Simulation summary

[r²SCAN+D3(BJ)] triclinic C4H8N10O8 in P-1, triclinic, pressure: 6 GPa: cell volume per atom = 7.9 Å³/atom [measured: C4H8N10O8 (P-1) at ambient pressure: volume 9.79 Å³/atom (296 K, diffraction)]
[r2SCAN] rhombohedral ScIn2Al2N5 in R3m, rhombohedral, R3m-type order, 20% pairs of dissimilar atoms: cell volume per atom = 13.3 Å³/atom
[rev-vdW-DF2] hexagonal TiO2 in P6222, hexagonal: cell volume per atom = 19.8 Å³/atom [measured: TiO2 (P42/mnm): volume 10.39 Å³/atom (300 K, diffraction)]
[r²SCAN+D3(BJ)-ATM] triclinic C3H7NO2 in P-1, triclinic, pressure: 1 GPa: cell volume per atom = 8.2 Å³/atom [measured: C3H7NO2 (P-1) at ambient pressure: volume 9.91 Å³/atom (diffraction)]
[r2SCAN] MgPb2Sn3Te5Se in Cm: cell volume per atom = 32.1 Å³/atom
[rVV10] C26H26Br2N2O3 in P-1: cell volume per atom = 10.2 Å³/atom
[r2SCAN] tetragonal Hf5Sb4 in I4/m, tetragonal: cell volume per atom = 25.2 Å³/atom
[r2SCAN] TlFeSe2 in C2/m, -1% uniaxial strain along [010] (remark: not the ground state; doubtful): cell volume per atom = 24.4 Å³/atom [measured: unstrained TlFeSe2 (C2/m): volume 25.75 Å³/atom (diffraction)]